Computed values

crystal; symmetry; system; functional; remark; result; measured
Zr₂HfCN₂; P3̄m1; neutral antisite Hf on the Zr sublattice (Hf_Zr), 24-atom cell, from the pure elements; GGA-PBEsol; -; formation energy -0.10 eV; -
ordered Cd₀.₂Zn₀.₈S₀.₆Se₀.₄; Cm; -; DFT-LDA; -; volume 20.9 Å³ per atom; -
Cd3HgS2Se2; Cm; -; GGA-PBE; -; formation energy -0.51 eV per atom; -
orthorhombic GeS; Pnma; freestanding sheet, 1 layer; rVV10; -; electron affinity 3.37 eV; GeS (Pnma): electron affinity 4.11 eV (photoemission ionisation energy minus band gap)
Zr2InC MAX phase; P63/mmc; -; DFT-LDA; -; theoretical band gap 0.00 eV; -
wurtzite InN; -; (101̄0) slab, 12.4 Å film; PET-OMat-S (machine-learned potential); -; surface energy 1.19 J/m²; -
alpha-Sn; Fd3̄m; -; GFN1-xTB (tight binding); -; "shear modulus (Hill average) 17.58 GPa; Young's modulus (Hill average) 47.97 GPa; elastic constant C11 74.61 GPa; elastic constant C12 50.91 GPa; elastic constant C44 22.91 GPa"; "C11 70 GPa (inelastic neutron scattering data), C12 29.3 GPa (gray tin), C44 32 GPa (inelastic neutron scattering data); Sn (β (tetragonal), I41/amd): shear modulus 20.6 GPa; Sn (β, I41/amd): Young's modulus 50 GPa"
stishovite (SiO2); P42/mnm; (110) surface, 14.8 Å film; rVV10; -; ionization potential 8.00 eV; SiO2 (amorphous): ionisation energy 9.4 eV
Th2Al; I4/mcm; (101) surface, 9.0 Å film; GGA-PBEsol; -; density of states within about 0.2 eV of the Fermi level 1.206 states/eV per atom; -
Al₄Cu₂PtRu; Cmm2; -; PET-OMat-S (machine-learned potential); -; bulk modulus 160 GPa; -
In₆P₃Sb₂As; Cm; (0 1 0) slab, 13.0 Å film; PW91; -; electron affinity 4.00 eV; -
W₂NbCN₂; C2; (1 0 0) slab, 9.1 Å film; GGA-PBE; -; work function 3.57 eV; -
Al₃Sb₂As; P3m1; (112̄0) slab, 8.6 Å film; MACE-MPA-0 (machine-learned potential); -; surface energy 0.50 J/m²; -
Al₅Rh₂Ru₃; C2/m; -; DFT-LDA; doubtful; density of states within about 0.4 eV of the Fermi level 0.448 states/eV per atom; -
Si2GeN4; P21/m; C substituting for N (site 2 of 4), 1 in 16; DFT-LDA; -; largest spin moment on one atom 0.508 μB; -
Al3As2Sb; P3m1; (11-20) surface, 10.3 Å film; GGA-PBEsol; -; surface energy 0.67 J/m²; -